Calculated properties

[DFT-r2SCAN] HoIrGe2 (Immm), at 300 K (remark: metallic, and in good metals electrons carry most of the heat; the lattice part leaves out scattering by electrons, so may be too high): lattice thermal conductivity (a) = 5.2 W/(m K), lattice thermal conductivity (b) = 5.5 W/(m K), lattice thermal conductivity (c) = 3.2 W/(m K)
[r2SCAN+rVV10] Bi2AcK3S6 (C2/m, #12): mean on site force constant (K) = 37 N/m, mean on site force constant (Bi) = 91 N/m, mean on site force constant (Ac) = 128 N/m, mean on site force constant (S) = 74 N/m
[DFT-r2SCAN] La3PtGa5O14 (P321): volume = 13.2 Å³ per atom
[HSE06 + spin-orbit coupling] Y4N2SeS2 (C2/m, #12), n-type conduction: Seebeck coefficient at 300 K (doping 1e+18 per cm³) = -552 μV/K, Seebeck coefficient at 300 K (doping 1e+19 per cm³) = -355 μV/K, Seebeck coefficient at 300 K (doping 1e+20 per cm³) = -169 μV/K, Seebeck coefficient at 300 K (doping 1e+21 per cm³) = -27 μV/K
[r2SCAN+rVV10] AgC12N2H8Cl (C2) (remark: without LO-TO splitting): top optical phonon = 3163 cm⁻¹
[r2SCAN+rVV10] SnCdAsP (I2_12_12_1, #24), calculated at 600 K: median free path (heat carriers) = 130 nm, median speed (heat carriers) = 2.2 km/s, median lifetime (heat carriers) = 56 ps
[HSE06 + spin-orbit coupling] Ca8SrSb6 (R-3, #148), holes: highest power factor over relaxation time (300 K) = 4.0 ×10¹⁰ W/(m K² s), highest power factor over relaxation time (600 K) = 9.7 ×10¹⁰ W/(m K² s), highest power factor over relaxation time (900 K) = 16 ×10¹⁰ W/(m K² s)
[DFT-r2SCAN] inverse spinel magnesium indium oxide (Imma, #74), calculated at 600 K: lattice thermal conductivity within one 100 nm grain (a) = 5.1 W/(m K), lattice thermal conductivity within one 100 nm grain (b) = 5.5 W/(m K), lattice thermal conductivity within one 100 nm grain (c) = 4.4 W/(m K)
[DFT-HSE06] monoclinic barium orthotitanate, Ba 3d5/2 core level: binding energy from the valence band top = 773.20 eV
[r2SCAN+rVV10] Ag3KTe2 (C2/m, #12) (remark: has imaginary modes): most imaginary phonon frequency = -11 cm-1, highest phonon frequency = 169 cm-1, highest longitudinal phonon frequency at gamma = 161 cm-1
[DFT-r2SCAN] Ga3K (I-4m2, #119): highest polar longitudinal frequency = 285 cm-1
[DFT-r2SCAN] NaGeTaO5 (C2/c, #15): volume = 12.8 Å³ per atom [experiment: volume 12.84 Å³/atom (diffraction)]
[DFT-r2SCAN] PtCaSi3 (I4mm, #107): rms displacement at 298 K (Ca, c) = 0.094 Å, rms displacement at 298 K (Ca, perpendicular to c) = 0.095 Å, rms displacement at 298 K (Pt, c) = 0.068 Å, rms displacement at 298 K (Pt, perpendicular to c) = 0.072 Å, rms displacement at 298 K (Si, c) = 0.077 Å, rms displacement at 298 K (Si, perpendicular to c) = 0.093 Å
[r2SCAN+rVV10 and r2SCAN] HfP2Se6 (R3, #146) (remark: signs depend on the cell's orientation): piezoelectric strain coefficient (d11) = 0.2 pC/N, piezoelectric strain coefficient (d14) = -2.6 pC/N, piezoelectric strain coefficient (d15) = 1.4 pC/N, piezoelectric strain coefficient (d22) = 2.0 pC/N, piezoelectric strain coefficient (d31) = 0.1 pC/N, piezoelectric strain coefficient (d33) = -0.6 pC/N
[r2SCAN + spin-orbit coupling] RuSr2H6 (Fm-3m, #225), n-type conduction: highest power factor over relaxation time (300 K) = 11 ×10¹⁰ W/(m K² s), highest power factor over relaxation time (600 K) = 30 ×10¹⁰ W/(m K² s), highest power factor over relaxation time (900 K) = 50 ×10¹⁰ W/(m K² s)
[DFT-r2SCAN] Ca3Ga3TaSi2O14 (P321) (remark: signs depend on the cell's orientation): electrons' part of the Pockels coefficient (r11) = 0.35 pm/V, electrons' part of the Pockels coefficient (r41) = 0.00 pm/V